Zr4CuC2N (R-3m, #166), neutral Cu vacancy defect, supercell size: 32 atoms, reference: pure elements by HSE06 (remark: doubtful: it includes the strain energy of another functional's geometry) => E_f 0.80 eV
zirconium titanium oxide Zr3TiO8 (P-43m, #215), N incorporated on the O sublattice (4-fold site), 12.5% N substitution by AM05 => cell spin magnetic moment 1 Bohr magnetons, max. atomic spin moment m_s 0.505 Bohr magnetons
Hf3ZrIn3 (P63/m) by MACE-MPA-0 (machine-learned potential) => elastic stiffness c44 30.11 GPa, ν_VRH 0.336, aggregate compressional wave velocity V_P 3.536 km s⁻¹, aggregate shear-wave velocity V_S 1.759 km s⁻¹, Debye temperature from elastic constants 209.1 K
CrFeCoGa (F-43m) by MACE-MPA-0 (machine-learned potential) => lowest optical-branch frequency at the BZ center (negative for an imaginary mode) 183.6 1/cm
platinum tin sulfide PtSnS (Pca21, #29), (100) surface plane, t_film = 12.2 Å by PBEsol => ionization potential (IP) 4.73 eV
digallium pentatelluride (I4/m, #87), Pd incorporated on the Te sublattice (4-fold site), sublattice concentration 1/20 by PBEsol => calculated largest E_g near the Fermi energy 0.732 eV, calculated highest occupied to lowest unoccupied eigenvalue gap 0.732 eV [experiment: Ga2Te5 (I4/m): smallest direct gap 1.36 eV (film, optical absorption corrected for scattering)]
platinum phosphide Pt5P2 (C2/c, #15), (001) surface plane, t_film = 11.0 Å by TM (remark: doubtful: it includes the strain energy of another functional's geometry) => surface energy per unit area 2.01 J/m²
BaCaCdPAs(100) surface (Cmc21, #36), t_film = 6.5 Å by PBEsol => electron affinity (EA) 3.25 eV
intermetallic Zr3RuFe2 (P4/mmm, #123), neutral Ru vacancy defect, supercell size: 24 atoms by PBEsol+DMFT => maximum dynamically screened moment of a d shell in the paramagnetic state 0.405 Bohr magnetons, max. instantaneous d moment 1.732 Bohr magnetons
intermetallic TiCo5(100) surface (Cmmm, #65), t_film = 7.0 Å by optB88-vdW (remark: doubtful) => D(E) averaged from about 0.2 eV below to about 0.2 eV above E_F 1.330 states/eV per atom, near-E_F spin polarization -65.28 %, max. atomic spin moment m_s 1.665 Bohr magnetons
chalcopyrite AgAlS2 (I-42d), Bi substituting for S, 1 in 16 by PBEsol => cell spin magnetic moment 1 Bohr magnetons, max. atomic spin moment m_s 0.225 Bohr magnetons
cesium sodium mercury telluride CsNaHgTe2 (I-4m2, #119), (100) surface plane, t_film = 4.8 Å by HSE06 => calculated minimum vertical band gap 1.820 eV
intermetallic MgYCu (Pbcm, #57), Au incorporated on the Mg sublattice, sublattice concentration 1/8 by SG4 => substitution energy E_sub -1.28 eV
intermetallic CrNi5(101) surface (P4/mmm, #123), t_film = 9.5 Å by r2SCAN+rVV10 (remark: doubtful: the cells may be in different spin or electronic states, so their differences needn't come from the stated change) => surface energy per unit area 2.82 J/m²
europium hydride bromide (P4/nmm, #129), Na incorporated on the Eu sublattice, 12.5% Na substitution by LDA (VWN) => cell spin magnetic moment 48 Bohr magnetons, max. atomic spin moment m_s 6.750 Bohr magnetons
hafnium titanium nitride Hf3Ti2N5 (I4/mmm, #139) by PBEsol => D(E) averaged from about 0.2 eV below to about 0.2 eV above E_F 0.388 states/eV per atom
Co2AsO4Cl (P21/m) by vdW-DF-cx => calculated highest occupied to lowest unoccupied eigenvalue gap 0.095 eV
intermetallic Pd6AuZn2(001) surface (Fmmm, #69), t_film = 12.0 Å by r2SCAN => avg. NN distance r_NN 2.654 angstrom, film thickness t from the outermost nuclear positions 10.33 angstrom, minimum distance between any two atoms 2.645 angstrom
LaRh2SbAs (P4/nmm), (100) surface, 8.8 Å film by vdW-DF-C09 (remark: doubtful: it includes the strain energy of another functional's geometry) => surface energy per unit area 1.40 J/m²
uranium cadmium oxide UCd2O5 (C2/c, #15), N incorporated on the O sublattice (site 2 of 3), sublattice concentration 1/20 by HSE06 => calculated highest occupied to lowest unoccupied eigenvalue gap 2.070 eV, cell spin magnetic moment 1 Bohr magnetons, max. atomic spin moment m_s 0.660 Bohr magnetons
NpOSe (P4/nmm), S substituting for Se, 1 in 8 by SOGGA (remark: doubtful) => D(E) averaged from about 0.4 eV below to about 0.4 eV above E_F 1.678 states/eV per atom, near-E_F spin polarization 98.73 %
lanthanum gold sulfide LaAuS2 (Pnnm, #58), Te incorporated on the S sublattice, sublattice concentration 1/16 by WC (remark: doubtful: it includes the strain energy of another functional's geometry) => substitution energy E_sub 1.44 eV
InGa3P2Sb2 (P-4m2, #115) by HSE06 => volume 25.8 Å³ per atom
intermetallic Ta3V3Co10 (Imm2, #44) by PBEsol => formation energy from the elements -0.19 eV atom⁻¹